Simulation summary

r2SCAN run on BiSbGeO5 (space group Cm) finished: lowest optical phonon at the zone centre (negative if imaginary) = 21.24 cm⁻¹, mean electronic relative permittivity = 4.707, long-wavelength refractive index (mean over directions) = 2.170
PBEsol run on Mg2ZrRh4Ge (space group P4/mmm) finished: bulk modulus = 173 GPa
PBEsol run on Ca6S5Se (space group C2/m), at 6 GPa finished: volume = 21.0 Å³ per atom
MACE-MPA-0 (machine-learned potential) run on B5N2P2As (space group I-4m2), -3% uniaxial strain along [001] finished: energy relative to the unstrained cell = 4.911 meV/atom, uniaxial stress, positive in tension = -5.449 GPa
HSE06 run on CuZn6 (space group Fm-3m) (remark: doubtful: it includes the strain energy of another functional's geometry) finished: energy of formation = 0.07 eV per atom
HSE06 run on ZnTlAlSe3Te (space group P1), -0.5% biaxial strain in the (001) plane finished: computed band gap = 1.38 eV
AM05 run on SrBiO3 (space group R3) finished: mean electronic relative permittivity = 4.855, long-wavelength refractive index (mean over directions) = 2.203, birefringence (extraordinary less ordinary index) = -0.005
PBEsol run on GaO (space group I4/mmm) (remark: without LO-TO splitting) finished: top optical phonon = 573 cm⁻¹
r2SCAN+D3(BJ) run on Hf2N2Se (space group Immm) finished: static permittivity = 24.8
PBEsol run on Ba3Zn2O5 (space group Immm) (remark: doubtful: the gap is so narrow that the bands may be inverted) finished: hole mass (harmonic mean over directions) = 1.634 m_e
PET-OMAD-S (machine-learned potential) run on alpha-SnTe finished: bulk modulus = 43 GPa [expt.: SnTe (Fm-3m): bulk modulus = 37.8 GPa (isotropic average of measured elastic constants)]
r2SCAN run on ordered Hg0.25Zn0.5Cd0.25S0.25Se0.75 (space group Cm), +1.5% biaxial strain in the (001) plane finished: energy relative to the unstrained cell = 2.596 meV/atom, mean in-plane stress, positive in tension = 1.105 GPa
PBEsol run on Hf2Pt2AlSb (space group I-42d) (remark: without LO-TO splitting) finished: top optical phonon = 301 cm⁻¹
r2SCAN+D3(BJ)-ATM run on orthorhombic ZnSiN2 (space group Pna21), +5.4% shear strain between [001] and [100] (remark: without LO-TO splitting) finished: top optical phonon = 955 cm⁻¹
r2SCAN+rVV10 run on ordered CsGeBr0.5Cl2.5 (space group Cm) finished: mean electron mass = 0.84 electron masses
PBEsol run on MgCu2SnOSe3 (space group Cm) finished: bulk modulus = 69 GPa
N12 run on Ti2WAl3 (space group Cmmm) finished: computed band gap = 0.00 eV
LAK run on LaAlF6 (space group Fm-3m) finished: volume = 17.9 Å³ per atom
r2SCAN run on L12 TiNi3 (space group Pm-3m) finished: lowest optical phonon at the zone centre (negative if imaginary) = 204.5 cm⁻¹, electron-phonon coupling constant λ = 0.083, electrons' mean free path at 300 K = 37.93 nm
LDA run on SiSe2 (space group Ibam), at 2 GPa (remark: doubtful: it relaxed to a cell whose proportions differ from the given one's by over 8%) finished: lowest optical phonon at the zone centre (negative if imaginary) = 68.57 cm⁻¹
SevenNet-0 (machine-learned potential) run on B19 WIr (space group Pmma) (remark: without LO-TO splitting) finished: top optical phonon = 156 cm⁻¹
PBEsol run on Ag3Al (space group P-6m2) finished: density of states within about 0.2 eV of the Fermi level = 0.213 states/eV per atom, mean Fermi velocity = 10.48 10⁵ m/s, shear modulus (Hill average) = 39.58 GPa, Young's modulus (Hill average) = 106.4 GPa, elastic constant C11 = 161.4 GPa, elastic constant C12 = 86.00 GPa
PET-OMAD-S (machine-learned potential) run on In2O3 (space group C2/m), +1.5% uniaxial strain along [100] finished: energy relative to the unstrained cell = 0.838 meV/atom, uniaxial stress, positive in tension = 1.459 GPa
HSE03 run on BaHgAsH (space group P4/nmm) (remark: doubtful: it relaxed to a cell whose proportions differ from the given one's by over 8%) finished: volume = 23.1 Å³ per atom